First-principles data

## CdSbSe3 (C2/m)
PBE+D3(BJ) results
average electron effective mass: 0.11 m0

## GeSi2N4 (Pm), -1% uniaxial strain along [001]
PET-OMAD-S+D3(BJ) (machine-learned potential) results
mean atomic volume: 11 A^3/atom

## HfCu3O4 (P2/m), at 1.5 GPa
r2SCAN results
lattice parameter along the a axis: 5.453 Å
lattice parameter b: 3.133 Å
lattice constant c: 6.044 Å
ρ_calc: 7.287 g/cc
⟨d_NN⟩: 1.886 Å
average Hf-site bond length (6 nearest neighbors): 2.066 Å

## PtNiGeSi (P2_1), -1.5% uniaxial strain along [100]
PET-OMat-S (machine-learned potential) results
mean atomic volume: 14 A^3/atom

## ordered Mg0.25Cd0.5Zn0.25O (Amm2)
HSE06+D3(BJ) results
theoretical minimum direct band gap: 1.910 eV

## ZnSnO2 (P4mm)
PBEsol results
theoretical band gap: 1.4 eV

## ordered Mg0.5Hg0.25Zn0.25S (Cm)
PBEsol results
remark: without LO-TO splitting
highest phonon wavenumber at q = 0 (without LO–TO splitting): 361 cm⁻¹

## ordered Sn0.25Ge0.75 (R3m), +2% uniaxial strain along [0001]
PET-MAD-S 1.6 (machine-learned potential) results
mean atomic volume: 26 A^3/atom

## Ti3Nb2C2N3 (Imm2), -0.75% biaxial strain in the (001) plane
PBEsol results
theoretical band gap: 0.0 eV

## Mg6S4TeSe (P3), -2.4% biaxial strain in the (0001) plane
PBEsol results
theoretical band gap: 2.5 eV

## MnNi2Ge2 (Cmcm), -1% biaxial strain in the (100) plane
LDA results
remark: doubtful
maximum first-shell bond length around manganese: 2.680 Å
out-of-plane strain normal to (100): 0.955 %

## NaSbCl2I2 (P3m1)
PBE+D3(BJ) results
formation enthalpy: -0.9 eV per atom

## CoS (P4/nmm)
r2SCAN+rVV10 results
D(E) averaged from about 0.2 eV below to about 0.2 eV above E_F: 0.620 states/eV per atom
mean Fermi velocity ⟨v_F⟩: 3.912 10⁵ m/s
spin polarization P close to the Fermi level: 42.36 %
largest on-site spin moment: 0.493 μ_B

## RbAgCl2 (P-3m1)
PBEsol results
hole effective mass (harmonic mean over directions): 1.410 m0

## GeS, sheet, -0.75% uniaxial strain along a shortest lattice vector
PBE results
VBM depth below vacuum: 5.1 eV

## ordered Cd0.5Hg0.5BeS2 (P3m1)
r2SCAN results
theoretical minimum direct band gap: 1.268 eV

## In4GaAlN6 (Cm), +2% uniaxial strain along [001]
PBEsol results
lattice parameter along the a axis: 12.40 Å
lattice parameter b: 3.378 Å
lattice constant c: 8.299 Å
ρ_calc: 6.340 g/cc
⟨d_NN⟩: 2.036 Å
shortest N–neighbor distance in the first coordination shell: 1.928 Å

## 4H-SiC, -0.5% uniaxial strain along [0001]
PBEsol results
average strain perpendicular to the loading direction: 0.049 %

## δ-WN
PW91 results
formation enthalpy: -0.1 eV per atom
observed: formation enthalpy -24.5 kJ/mol (δ, WC-type, 298 K)

## Sr2ZrGeO6 (Fm-3m)
r2SCAN results
average electron effective mass: 1.00 m0

## In2GaP2Sb (P3m1)
r2SCAN+D3(BJ) results
remark: doubtful: it includes the strain energy of another functional's geometry
formation enthalpy: -0.3 eV per atom

## CuInTe2 (P3m1)
B3PW91 results
theoretical band gap: 0.0 eV
observed: CuInTe2 (I-42d): band gap 0.95 eV

## ScGaO3 (R3c), -2% biaxial strain in the (0001) plane
PBE results
mean atomic volume: 11 A^3/atom

## TlAu7O4 (C2/m)
PBEsol results
mean atomic volume: 18 A^3/atom